DFT-HSE06 predicts that YInO3 (space group Pnma) has a computed energy gap of 4.30 eV. When YInO3 (P63cm) is measured, the band gap is 3.8 eV (powder, diffuse reflectance edge).

GAM gives ordered Ge0.5Si2.5N4 (space group F-43m) ([111] axis strained uniaxially by +1.6%) a computed energy gap of 3.44 eV.

mBEEF gives IrAl3 (space group Cmcm) a computed energy gap of 0.00 eV.

DD-RSH-CAM predicts that AsOF (space group Cc) has a computed energy gap of 6.96 eV.

r2SCAN+D3(BJ) gives α-CaF2 (biaxially strained by +1% in the (110) plane) a computed energy gap of 8.01 eV. In experiments on unstrained CaF2 (fluorite, Fm-3m), the band gap is 12.0 eV.

DFT-HSE06 gives CdSc2Ag (space group P4/mmm) (in the unit cell of CdY2Ag) a computed energy gap of 0.00 eV.

DFT-HSE06 gives Ba3SiS5 (space group I4/mcm) a computed energy gap of 3.20 eV.

DFT-r2SCAN gives ZrRh2Ga (space group I4/mmm) a computed energy gap of 0.00 eV.

DFT-HSE06 predicts that LaHgAsO (space group P4/nmm) has a computed energy gap of 0.85 eV.

DFT-HSE06 predicts that ordered Mg0.4Zn0.6S (space group R3m) has a computed energy gap of 3.58 eV.

r2SCAN+D3(BJ) predicts that RbNaGe2H6 (space group Pm) (in the unit cell of KNaGe2H6) has a computed energy gap of 2.56 eV.

SCAN gives SrYAuS3 (space group Cmcm) a computed energy gap of 1.92 eV.